Computed values

compound & symmetry & case & method & result & experiment \\
\hline
monoclinic C$_{13}$H$_{11}$Br$_2$N$_2$Sb & Cm, No. 8 & (001)-plane biaxial strain: +1% & HSE06 hybrid DFT & cell volume per atom 15 Å³/atom & unstrained C13H11Br2N2Sb (Cm): volume 12.23 Å³/atom (120 K, diffraction) \\
Mg3P2O8 & Cmce & +2% biaxial strain in the (001) plane, other dimensions held & r2SCAN meta-GGA & mean nearest-neighbour distance 1.657 Å; shortest P–X distance (X in the first shell) 1.539 Å; distance from phosphorus to the furthest atom in its first coordination sphere 1.592 Å & - \\
Al2GeSe & I-42d & -2.4% biaxial strain in the (001) plane, other dimensions held & r2SCAN meta-GGA & direction-averaged hole mass m$_h$ (harmonic mean) 0.479 m0; energy relative to the unstrained structure 13.13 meV atom⁻¹; half-trace of the in-plane stress tensor (compression negative) -3.814 GPa & - \\
monoclinic Sn$_2$VS$_4$Se$_2$ & Cm, No. 8 & ↑↓↑↓ spin stacking of (001) planes & rVV10 & theoretical density 4.487 g/cm^3; mean nearest-neighbour distance 2.518 Å & - \\
orthorhombic ScCa$_3$NP$_2$ & Immm, No. 71 & - & r2SCAN meta-GGA & direction-averaged hole mass m$_h$ (harmonic mean) 0.267 m0 & - \\
V3CoN2 & P63/mmc & - & SevenNet-0 (machine-learned potential) & formation energy per atom -0.8 eV per atom & - \\
tetragonal Al$_3$Nb$_4$ & I4/mmm, No. 139 & - & mTASK & computed band gap 0.0 eV & - \\
rhombohedral PdRbF$_6$ & R$\bar{3}$m, No. 166 & - & PBEsol+DMFT & largest long-lived d-shell local moment in the paramagnetic state 0.746 μ_B; highest instantaneous on-site magnetic moment of the d electrons 1.391 μ_B & - \\